{"compound": "orthorhombic Ge1 Mo1 O5", "space_group": "Pmn2₁", "method": "r2SCAN", "density of states within about 0.4 eV of the Fermi energy [states/eV per atom]": 0.139}
{"compound": "orthorhombic Ir1 Pt1 Si2", "space_group": "Pmn2₁", "method": "PBEsol", "length of lattice vector a [Å]": 3.543, "length of lattice vector b [Å]": 5.428, "cell parameter along the c axis [Å]": 6.031, "ρ_calc [g/cm^3]": 12.70, "⟨dNN⟩ [Å]": 2.404, "minimum first-shell distance around Pt [Å]": 2.402}
{"compound": "rhombohedral Al1 In1 O3", "space_group": "R3c", "method": "MACE-MPA-0 (machine-learned potential)", "elastic stiffness constant C44 [GPa]": 84.40, "νH": 0.269, "longitudinal acoustic velocity (polycrystalline average) [km s⁻¹]": 6.954, "polycrystalline transverse sound velocity [km s⁻¹]": 3.909, "θD^el [K]": 590.3}
{"compound": "trigonal Cd2 Mg1 S4 Zn1", "space_group": "P3m1", "method": "PBEsol", "length of lattice vector a [Å]": 3.999, "cell parameter along the c axis [Å]": 13.16, "ρ_calc [g/cm^3]": 4.032, "⟨dNN⟩ [Å]": 2.420, "minimum first-shell distance around Mg [Å]": 2.439, "maximum first-shell Mg–neighbour separation r_max [Å]": 2.442}
{"compound": "CaCu5-type LaCo₅", "method": "PBEsol", "formation energy per atom [eV/atom]": 0.01}
{"compound": "D023 HfAl₃", "system": "(110) plane strained biaxially by +3%", "method": "r2SCAN", "volume [Å³ per atom]": 17.7}
{"compound": "Ni2In-type Mn₂Sn", "space_group": "P6₃/mmc", "method": "revTPSS", "volume [Å³ per atom]": 15.4, "expt.": "volume = 15.23 Å³/atom (diffraction)"}
{"compound": "B2 TiFe", "method": "PBE", "remark": "doubtful", "density of states within about 0.2 eV of the Fermi energy [states/eV per atom]": 0.272}
{"compound": "HfNbC2", "space_group": "P4/mmm", "method": "PBE", "ρ_calc [g/cm^3]": 10.32, "⟨dNN⟩ [Å]": 2.278, "length of lattice vector a [Å]": 3.230, "cell parameter along the c axis [Å]": 4.557, "mean Hf-site bond distance (CN = 6) [Å]": 2.282}
{"compound": "tetragonal Se5 Ta1 V1", "space_group": "I4mm", "method": "PBEsol", "density of states within about 0.2 eV of the Fermi energy [states/eV per atom]": 0.663, "spin polarization around the Fermi energy [%]": 3.34}
{"compound": "tetragonal In1 Te1 Th1", "space_group": "P4/nmm", "method": "PET-OMat-S (machine-learned potential)", "lowest Γ-point phonon frequency excluding acoustic modes (imaginary reported as negative) [cm^-1]": 50.85}
{"compound": "orthorhombic Hf1 Nb1 S8 Zr2", "space_group": "C222", "method": "PBE", "formation energy per atom [eV/atom]": -1.27}
{"compound": "monoclinic Mo1 O4 Se1", "space_group": "P2/m", "system": "at 7.5 GPa", "method": "PW91", "density of states within about 0.4 eV of the Fermi energy [states/eV per atom]": 0.370, "maximum local spin moment [Bohr magnetons]": 1.053}
{"compound": "orthorhombic Fe2 Mn1", "space_group": "Fmmm", "system": "(001) plane strained biaxially by -3%", "method": "PBEsol", "magnetic moment per atom [μ_B/atom]": 1.56}
{"compound": "beta-PbF₂", "system": "(001) plane strained biaxially by +2.4%", "method": "vdW-DF", "volume [Å³ per atom]": 19.2, "expt.": "unstrained PbF2 (Fm-3m): volume = 17.38 Å³/atom (diffraction)"}
{"compound": "Cl2 Mn1", "system": "two-dimensional (2D) nanosheet", "method": "r2SCAN", "remark": "not the ground state", "electron affinity χ [eV]": 3.94}
{"compound": "monoclinic Ga1 In2 N3", "space_group": "Cm", "system": "uniaxial strain ∥ [001]: -1.2%", "method": "PBE", "maximum first-shell Ga–neighbour separation r_max [Å]": 2.036, "mean transverse strain ε_trans [%]": 0.372}
{"compound": "hexagonal P4 Sn3", "space_group": "P6₃/m", "method": "PET-OMat-S (machine-learned potential)", "elastic stiffness constant C44 [GPa]": 15.09}
{"compound": "trigonal ordered ZnSe₀.₅Te₀.₅", "space_group": "P3m1", "method": "HSE06", "calculated direct gap Eg,dir [eV]": 1.377, "expt.": "ZnSe0.5Te0.5 (alloy, F-43m): band gap = 2.3 eV"}
{"compound": "orthorhombic Ba2 O9 Sn3 Sr1", "space_group": "Cmmm", "method": "PBE", "volume [Å³ per atom]": 14.3}
{"compound": "rhombohedral Al1 H3", "space_group": "R-3c", "system": "(0001) plane strained biaxially by -1.6%", "method": "LDA", "lowest Γ-point phonon frequency excluding acoustic modes (imaginary reported as negative) [cm^-1]": 270.8}
{"compound": "orthorhombic K2 Se3", "space_group": "Cmc2₁", "system": "(010) plane strained biaxially by -1%", "method": "CHGNet 0.3.0 (machine-learned potential)", "remark": "doubtful: it relaxed to a cell whose proportions differ from the given one's by over 8%; without LO-TO splitting", "ω_max(Γ) [cm^-1]": 182}
{"compound": "rhombohedral C3 N1 Zr4", "space_group": "R-3m", "method": "PBE", "volume [Å³ per atom]": 12.9}
{"compound": "orthorhombic Li1 O4 P1 Zn1", "space_group": "Pnma", "method": "PBE", "remark": "doubtful: it includes the strain energy of another functional's geometry", "formation energy per atom [eV/atom]": -2.14}